First-principles data

compound, space group, system, expt., functional, remark, result
C4H21NO6, P21/m, -, "volume = 8.27 Å³/atom (100 K, diffraction)", r²SCAN+D4, -, volume 8 Å³ per atom
SnO, Pmn2_1, +5.4% shear strain between [001] and [010], -, r²SCAN+D3(BJ), -, hole mass (harmonic mean over directions) 0.718 m_e; energy relative to the unstrained cell 2.989 meV/atom; shear stress 0.926 GPa
Ti3In5, Pmmm, -, -, PET-OMat-S (machine-learned potential), -, bulk modulus 82 GPa
Tl3SeO4F, I4/mcm, -, -, vdW-DF2, -, theoretical smallest direct gap 3.128 eV
La2RhCuB2N2, P-4m2, -, -, PET-OMat-S (machine-learned potential), -, elastic constant C44 65.86 GPa; Poisson's ratio (Hill average) 0.303; longitudinal speed of sound in a polycrystal 5.652 km/s; transverse speed of sound in a polycrystal 3.005 km/s; elastic Debye temperature 416.6 K
Cr4Al23, P6_3/mmc, -, -, SevenNet-0 (machine-learned potential), -, volume 16 Å³ per atom
Li2SrGeS3Se, Cm, on the lattice of Li2BaGeS3Se, -, B1WC, -, theoretical smallest direct gap 3.081 eV
MnFe4Al3, P4/mmm, -, -, hybrid DFT (HSE06), doubtful: it relaxed to a cell whose proportions differ from the given one's by over 8%; without LO-TO splitting, top optical phonon 336 cm⁻¹